DFT results

- Si-I: GFN1-xTB (tight binding) (remark: without LO-TO splitting) ω_max(Γ) 439 1/cm; vs experiment: highest zone-centre phonon 521 cm⁻¹ (at room temperature, by Raman spectroscopy)
- Tl2SbBi [P4/mmm, tetragonal], at 6 GPa: r²SCAN+D3(BJ) (remark: without LO-TO splitting) ω_max(Γ) 92 1/cm